First-principles data

AgBaSn (space group P-6m2); HSE06 (remark: without LO-TO splitting); highest-frequency Γ mode without LO–TO splitting 123 cm^-1
MgCdZn2Se4 (space group Pmm2); LDA; volume per atom 24.2 Å³ per atom
CuNbO3 (space group R-3); PBEsol+DMFT; calculated electronic band gap 4.26 eV [experimental value: CuNbO3 (C2/m): optical gap 2.0 eV (at an unstated temperature)]
TaO (space group R-3m); rev-vdW-DF2 (remark: without LO-TO splitting); highest-frequency Γ mode without LO–TO splitting 326 cm^-1
IrNi (space group Pmmn), lattice parameters set to IrRh values; HSE06; calculated electronic band gap 0.00 eV
HfMoTaW (space group Cmm2); r²SCAN+SOC; volume per atom 17.4 Å³ per atom
Zn4Pt2GaSi (space group P-6m2); r²SCAN+rVV10+SOC; ΔE_f -0.40 eV/atom
AuInPdTi (space group F-43m); HSE06 (remark: without LO-TO splitting); highest-frequency Γ mode without LO–TO splitting 180 cm^-1
Ag4Br5Na (space group I4/mmm), -1.6% equibiaxial strain in (001); HSE06; volume per atom 24.7 Å³ per atom
Zr2Ge (space group I4/mcm); r2SCAN (remark: doubtful: two programs disagree under PBEsol); electron-phonon resistivity at 300 K 21.3 uOhm cm
PtAl4Si (space group R-3m); PET-OMAD-S (machine-learned potential); ΔE_f -0.46 eV/atom
O4Os (space group I-42m), external pressure of 2 GPa; r²SCAN+D3(BJ); volume per atom 14.0 Å³ per atom [experimental value: O4Os (C2) at ambient pressure: volume 16.43 Å³/atom (diffraction)]
In4Se3S (space group R3m), +2% biaxial strain in the (0001) plane, other dimensions held; r²SCAN+D3(BJ); E(ε) − E(0) 6.691 meV atom⁻¹; mean in-plane normal stress in the tension-positive convention 1.792 GPa
IrNbNiPt (space group Pmmm); r2SCAN (remark: without LO-TO splitting); highest-frequency Γ mode without LO–TO splitting 193 cm^-1
Mg2MoO8Sc2W (space group C2/m), external pressure of 10 GPa; r²SCAN+D3(BJ)-ATM (remark: not the ground state); largest single-site spin moment (m_max) 1.442 Bohr magnetons
Mg2Si (space group Fm-3m), -1.2% uniaxial deformation along [001]; PET-MAD-S 1.6 (machine-learned potential); E(ε) − E(0) 1.181 meV atom⁻¹; stress along the uniaxial loading direction (positive for tension) -1.482 GPa